First-principles data

TaS2 [R-3m] | rVV10 | volume 20.3 Å³ per atom [lab value: TaS2 (Fmm2): volume = 35.06 Å³/atom (diffraction)]
Ca2 O8 Zr3 [No. 12] | PBE0 | volume 14.3 Å³ per atom